DFT results

[mBJ] C6H8N10O10 (P-1), at 3 GPa: calculated lowest direct bandgap = 2.812 eV
[DFT-HSE06] Y2AlInN4 (Cmmm): calculated lowest direct bandgap = 1.566 eV
[DFT-HSE06] GaIn5As3Sb3 (Pmm2), +3.6% uniaxial strain along [100]: calculated lowest direct bandgap = 0.250 eV
[revTPSS] Pb6S2SeTe3 (C2/m): calculated lowest direct bandgap = 0.648 eV
[rev-vdW-DF2] Li4H16As3PC4O12 (P1): calculated lowest direct bandgap = 4.802 eV
[DFT-HSE06] Al4B2N4AsP (Cm): calculated lowest direct bandgap = 1.917 eV, reciprocal of the direction-averaged inverse hole effective mass = 0.403 m_e
[B1WC] AgAlSiTe4 (I-4), +2.4% uniaxial strain along [001], other dimensions held: calculated lowest direct bandgap = 2.425 eV, energy relative to the unstrained structure = 2.654 meV per atom, uniaxial stress (+ tensile, − compressive) = 1.240 GPa
[DFT-HSE06] CdZn5S5Se (P3m1): calculated lowest direct bandgap = 2.405 eV, reciprocal of the direction-averaged inverse hole effective mass = 0.480 m_e
[DSH+SOC] Zr3Pt2NiGe3 (P3m1), +1% biaxial strain in the (11-20) plane, other dimensions held: calculated lowest direct bandgap = 1.462 eV
[DFT-HSE06] CuAlSnSe4 (Imma): calculated lowest direct bandgap = 0.891 eV, optical transition energy (median) = 4.917 eV
[DFT-HSE06] Sn3Pb3STe5 (Cm), -1.6% biaxial strain in the (001) plane: calculated lowest direct bandgap = 0.641 eV, energy relative to the unstrained structure = 3.252 meV per atom, average in-plane normal stress (+ tensile, − compressive) = -1.147 GPa
[DFT-HSE06] BaSr2AlO4F (I4/mcm), -2.4% biaxial strain in the (110) plane: calculated lowest direct bandgap = 6.206 eV, reciprocal of the direction-averaged inverse hole effective mass = 1.691 m_e, energy relative to the unstrained structure = 11.42 meV per atom, average in-plane normal stress (+ tensile, − compressive) = -5.339 GPa
[optB88-vdW] IrPTe (Pmn21) (remark: doubtful: the gap is so narrow that the bands may be crossed or inverted): calculated lowest direct bandgap = 1.010 eV
[DFT-HSE06] Ba2SrMgTe4 (P2/m): calculated lowest direct bandgap = 2.221 eV, reciprocal of the direction-averaged inverse hole effective mass = 0.358 m_e
[DFT-r2SCAN] Mg2CdZn2Te5 (I-4m2): calculated lowest direct bandgap = 1.890 eV
[r2SCAN+rVV10] Pb3CdS2Se2 (R3m), -2.25% biaxial strain in the (11-20) plane: calculated lowest direct bandgap = 0.761 eV
[DFT-HSE06] bixbyite In2O3 (Ia-3): calculated lowest direct bandgap = 2.572 eV [observed: band gap = 2.9 eV (bixbyite, direct)]
[vdW-DF3-opt2] CuAsTe3 (Cmc21) (remark: doubtful: the gap is so narrow that the bands may be crossed or inverted): calculated lowest direct bandgap = 0.150 eV
[evGW@r2SCAN] AgCdAlTe3 (Cm), -0.8% biaxial strain in the (001) plane: calculated lowest direct bandgap = 1.649 eV
[DD-RSH-CAM] O3-NaScO2, +4.5% shear strain between [0001] and [1-100]: calculated lowest direct bandgap = 8.124 eV, optical transition energy (median) = 12.13 eV
[GW (G₀W₀@r2SCAN)] Na2SnBrI3 (I4mm), at 1.5 GPa: calculated lowest direct bandgap = 1.397 eV
[DFT-HSE06] CsLiTeBr4Cl2 (C2): calculated lowest direct bandgap = 3.487 eV
[SCAN0] B8 MgTe, -0.5% uniaxial strain along [1-100]: calculated lowest direct bandgap = 3.909 eV, energy relative to the unstrained structure = 0.156 meV per atom, uniaxial stress (+ tensile, − compressive) = -0.357 GPa [observed: unstrained MgTe (zincblende, F-43m): band gap = 3.4 eV (direct, low temperature)]
[HSE12] Gd2S3-type Y2O3, at 10 GPa: calculated lowest direct bandgap = 4.679 eV [observed: Y2O3 (bixbyite, Ia-3) at ambient pressure: band gap = 5.5 eV]
[DD-r2SCANH] YIn3B4O12 (R32), at 16 GPa: calculated lowest direct bandgap = 7.606 eV
[DFT-PBEsol] SiO2 (I41/amd): calculated lowest direct bandgap = 6.743 eV [observed: SiO2 (P42/mnm): optical gap = 8.75 eV (single crystal, 290 K, optical absorption threshold)]
[SOGGA11-X] Ba3Te2O9 (R-3m): calculated lowest direct bandgap = 3.511 eV
[DD-RSH-CAM] C2H4N2O2 (P21/c): calculated lowest direct bandgap = 7.177 eV
[DFT-HSE06] wurtzite CdS, +0.5% uniaxial strain along [1-100]: calculated lowest direct bandgap = 2.185 eV, reciprocal of the direction-averaged inverse hole effective mass = 0.407 m_e, energy relative to the unstrained structure = 0.074 meV per atom, uniaxial stress (+ tensile, − compressive) = 0.264 GPa [observed: unstrained CdS (P63mc): hole mass = 0.8 m_e (density-of-states); unstrained CdS (wurtzite, P63mc): band gap = 2.42 eV (at Γ)]
[DFT-HSE06] CaZrN2O8 (P-3): calculated lowest direct bandgap = 5.012 eV, reciprocal of the direction-averaged inverse hole effective mass = 1.754 m_e
[DFT-HSE06] Ba3CdO4 (Cmmm): calculated lowest direct bandgap = 2.980 eV
[B3LYP] Ce2HfO6 (P-3m1), -3% uniaxial strain along [0001]: calculated lowest direct bandgap = 3.510 eV